Computed values

formula; space group; system; method; remark; result; experiment
indium(II) sulfide; #194; -; r²SCAN+D3(BJ); -; electron effective mass 0.18 electron masses; InS (orthorhombic, Pnnm): electron mass 0.4 m_e
Ta2Ru4CoNi; #123; [001] axis strained uniaxially by -1%; CHGNet 0.3.0 (machine-learned potential); doubtful: it relaxed to a cell whose proportions differ from the given one's by over 8%; volume 14.2 Å³ per atom; -
MoIr2Co; #40; -; GGA-PBEsol; -; magnetic moment 0.00 μB per atom; -
La4PS7; #115; -; GAM; doubtful: it includes the strain energy of another functional's geometry; formation energy -1.30 eV per atom; -
NaMg5; #191; -; BLYP; -; bulk modulus 24 GPa; -
Sr2Pt; R-3m; -; GGA-PBEsol; -; computed band gap 0.00 eV; -
Ta2Ru3CrN6; C2/m; -; PET-OMat-S (machine-learned potential); -; "shear modulus (Hill average) 108.1 GPa; Young's modulus (Hill average) 283.7 GPa; Poisson's ratio (Hill average) 0.312; longitudinal speed of sound in a polycrystal 5.979 km/s; transverse speed of sound in a polycrystal 3.126 km/s; elastic Debye temperature 482.9 K"; -
NaSrTiNbO6; #216; -; BEEF-vdW; -; volume 12.5 Å³ per atom; -
gallium monosulfide; #166; +2% equibiaxial strain in (10-10); vdW-DF; -; computed band gap 1.79 eV; GaS (3-layer polytype, R-3m): band gap 2.55 eV (film, room-temperature photoluminescence)
Fe4CoPdMn2; I4/mmm; -; r²SCAN; -; "density of states within about 0.2 eV of the Fermi level 0.547 states/eV per atom; spin polarisation near the Fermi level -15.68 %; largest spin moment on one atom 3.032 μB"; -
LaCuGe; #187; -; PBEsol+SOC; -; "density of states within about 0.2 eV of the Fermi level 0.644 states/eV per atom; mean Fermi velocity 2.721 10⁵ m/s"; -
LiMgCoPb; #216; -; MACE-MPA-0 (machine-learned potential); -; bulk modulus 57 GPa; -
tellurium; #152; [0001] axis strained uniaxially by -1.2%; PBEsol+D3; doubtful: it relaxed to a cell whose proportions differ from the given one's by over 8%; volume 30.9 Å³ per atom; unstrained Te (P3121): volume 34.00 Å³/atom (diffraction)
rock-salt burnt lime; -; -; HSE; -; electron effective mass 0.55 electron masses; CaO (phase not stated): electron mass 0.5 m_e (700 K, Hall mobility)
Ti3MoAlCo; Amm2; -; PBEsol+DMFT; -; "largest lasting moment of a d shell in the paramagnet 0.589 μB; largest instantaneous moment of a d shell 1.708 μB; mass enhancement of the quasiparticles 1.468"; -
Mn6Te5S; #155; -; GGA-PBEsol; "not the ground state; without LO-TO splitting"; highest zone-center phonon 233 cm⁻¹; -
La5Ag4Al; #123; -; PET-OMAD-S (machine-learned potential); without LO-TO splitting; highest zone-center phonon 214 cm⁻¹; -
Ir5CoNi2; #139; -; SOGGA; -; magnetic moment 0.39 μB per atom; -
MgPb2SnTe4; #10; -; HSE; -; computed band gap 0.40 eV; -
AgAuSiSSe2; #4; -; PET-MAD-S 1.6+D3(BJ) (machine-learned potential); doubtful: it relaxed to a cell whose proportions differ from the given one's by over 8%; "shear modulus (Hill average) 14.08 GPa; Young's modulus (Hill average) 34.89 GPa; Poisson's ratio (Hill average) 0.239; longitudinal speed of sound in a polycrystal 2.611 km/s; transverse speed of sound in a polycrystal 1.529 km/s; elastic Debye temperature 174.9 K"; -
WMo3O8; #71; -; HSE; -; computed band gap 0.00 eV; -
SrCa7Ni4; #1; (100)-plane biaxial strain: +4.5%, cell clamped out of plane; r²SCAN; -; "mean distance to the nearest neighbour 2.714 Å; shortest distance from Ni to its first shell of neighbours 2.300 Å; longest distance from Ni to its first shell of neighbours 2.328 Å"; -
LiGaSnSe4; #40; -; r²SCANh; -; computed band gap 1.27 eV; -
RbInBiH; #156; -; DFT-LDA; -; computed smallest direct gap 0.166 eV; -